Within r2SCAN+rVV10, RbAgPbCl4 (space group #11) is found to have a formation enthalpy of -1.42 eV atom⁻¹.

Yb2(C2O4)(HPO3)2·4H2O (space group #2) was studied in DFT-r2SCAN, where its formation enthalpy equals -1.71 eV atom⁻¹.

RbFeScS3 (space group Cmcm) was studied in DFT-r2SCAN, where its formation enthalpy equals -1.53 eV atom⁻¹.

Sc8Mg (space group Fmmm) was studied in DFT-r2SCAN, where its formation enthalpy equals 0.05 eV atom⁻¹.

tetrahedral LiFeO2 was studied in r2SCAN+U, where its formation enthalpy equals -1.94 eV atom⁻¹. In the lab, LiFeO2 (alloy, Fm-3m) shows a formation enthalpy of -750.7 kJ/mol (solution calorimetry).

Within r2SCAN+rVV10, CsIn4I5 (space group #12) is found to have a formation enthalpy of -0.71 eV atom⁻¹.

Within DFT-r2SCAN, ordered SrAg2In0.5Ga1.5 (space group #115) is found to have a formation enthalpy of -0.32 eV atom⁻¹.

Within r2SCAN+U, Mn2O(PO4) (space group #2) is found to have a formation enthalpy of -2.33 eV atom⁻¹.

Within r2SCAN+U, Cu3Cr4(PO4)6 (space group P-1) is found to have a formation enthalpy of -2.22 eV atom⁻¹.

Within DFT-r2SCAN, MgZnAl (space group #62) is found to have a formation enthalpy of -0.09 eV atom⁻¹.

Pd4AgB (space group Immm) was studied in DFT-r2SCAN, where its formation enthalpy equals -0.14 eV atom⁻¹.

Sr2Pd6ZnSi (space group #12) was studied in DFT-r2SCAN, where its formation enthalpy equals -0.62 eV atom⁻¹.